HSE06@PBE run on ZrGeO4 (Cmmm), at 3 GPa finished: calculated band gap = 3.3 eV
DFT (PBEsol) run on tetragonal Br2F2PbSn (#99), at the lattice parameters of PbSnF2Cl2 finished: calculated band gap = 1.9 eV
DFT (LDA) run on tetragonal HfO2, (001)-plane biaxial strain: -3%, cell clamped out of plane finished: calculated band gap = 4.3 eV; vs measured: unstrained HfO2 (monoclinic, P21/c): band gap 5.7 eV
HSE06@PBE run on Re2S3Se3W, nanosheet, ε_biax = -1% in plane finished: calculated band gap = 0.7 eV
PBEsol+D3(BJ) run on tetragonal ordered In0.5Al0.5P (#115), +0.5% [001] uniaxial strain finished: calculated band gap = 1.5 eV; vs measured: In0.5Al0.5P (alloy, F-43m): smallest direct gap 2.69 eV (film, 5 K)
DFT (PBE) run on hexagonal GaP finished: calculated band gap = 1.4 eV; vs measured: GaP (P63mc): band gap 2.19 eV (nanostructure, film, 10 K, photoluminescence excitation)
SCAN run on orthorhombic BiSr (#63) finished: calculated band gap = 0.0 eV
DFT (PBE) run on perovskite CMgNi3, (001)-plane biaxial strain: -2.4%, cell clamped out of plane finished: calculated band gap = 0.0 eV; vs measured: unstrained CMgNi3 (perovskite, Pm-3m): band gap 0 eV (a metal, no gap)
GW (G₀W₀@PBE) run on 2H-SSeW (#186) (remark: doubtful) finished: calculated band gap = 1.1 eV; vs measured: SSeW (P3m1): optical gap 1.9 eV (film, 1 layer, 0 K, photoluminescence)
HSE06@PBE run on B3 OZn finished: calculated band gap = 2.4 eV; vs measured: band gap 3.27 eV (zinc blende)
HSE06@PBE run on tetragonal O4Sn3Zn (#99) finished: calculated band gap = 1.8 eV
RPBE run on orthorhombic Ba2O6ScTa (#25), (010)-plane biaxial strain: -3%, cell clamped out of plane finished: calculated band gap = 1.1 eV; vs measured: unstrained Ba2O6ScTa (Fm-3m): band gap 4.66 eV (powder, diffuse reflectance)
HSE06@PBE run on rhombohedral ordered In0.5Al0.5P0.5As0.5 (#160), -2% equibiaxial strain in (0001) finished: calculated band gap = 1.4 eV
PBEsol+D3(BJ) run on Li3TaO4 (Pmn21) finished: calculated band gap = 5.2 eV; vs measured: Li3TaO4 (alloy, Fm-3m): band gap 4.65 eV
DFT (PBEsol) run on rhombohedral Mo3NbTa (#160) finished: calculated band gap = 0.0 eV
hybrid DFT (HSE06) run on ordered SnS1.5Se0.5, nanosheet finished: calculated band gap = 1.8 eV
HSEsol run on MoO6Se, nanosheet finished: calculated band gap = 0.0 eV
DFT (PBE) run on Co2SnSi (Imm2), -2% biaxial strain in the (100) plane finished: calculated band gap = 0.0 eV
r²SCAN+rVV10 run on CrI3 (R-3) finished: calculated band gap = 1.3 eV; vs measured: CrI3 (R-3): optical gap 1.5 eV (film, 1 layer, differential reflectance)
hybrid DFT (HSE06) run on elpasolite Cs2F6NaY (#225) finished: calculated band gap = 9.4 eV
DFT (PBEsol) run on orthorhombic AuCu4Pd3 (#25), uniaxially strained by -3% along [001], zero transverse strain finished: calculated band gap = 0.0 eV
PW91 run on trigonal BaSi2 finished: calculated band gap = 0.0 eV; vs measured: BaSi2 (phase not stated): band gap 1.3 eV (indirect, approximate)
PBEsol+D3 run on orthorhombic ordered In0.5Ga0.5Sb (#46) finished: calculated band gap = 0.0 eV; vs measured: In0.5Ga0.5Sb (alloy, F-43m): band gap 0.43 eV
DFT (PBE) run on LiTaO3 (C2/c), -3% biaxial strain in the (100) plane finished: calculated band gap = 4.1 eV; vs measured: unstrained LiTaO3 (R3c): band gap 4.8 eV (powder, UV-vis diffuse reflectance)
DFT (PBE) run on trigonal Ge5Si (#156), +0.75% equibiaxial strain in (11-20) finished: calculated band gap = 0.0 eV
AM05 run on RbLiTa2O6 (Fm-3m), at 10 GPa finished: calculated band gap = 2.1 eV
DFT (LDA) run on orthorhombic ordered ZnS0.2Se0.6Te0.2 (#44), +0.8% equibiaxial strain in (001) finished: calculated band gap = 0.8 eV
DFT (PBEsol) run on trigonal BeO2Zn (#156) finished: calculated band gap = 2.1 eV
HSE06@PBE run on orthorhombic ordered Cd0.5Zn0.5Hf2O5 (#38) finished: calculated band gap = 5.3 eV
rev-vdW-DF2 run on SiC (Pmma) finished: calculated band gap = 0.0 eV; vs measured: SiC (phase not stated): band gap 3.2 eV
HSE06@PBE run on monoclinic Al2O8SnW (#8), +2.25% [100]/[010] shear strain finished: calculated band gap = 3.8 eV
HSE06@PBE run on monoclinic ordered AlSb0.25P0.25As0.5 (#6), +0.75% [001] uniaxial strain finished: calculated band gap = 1.2 eV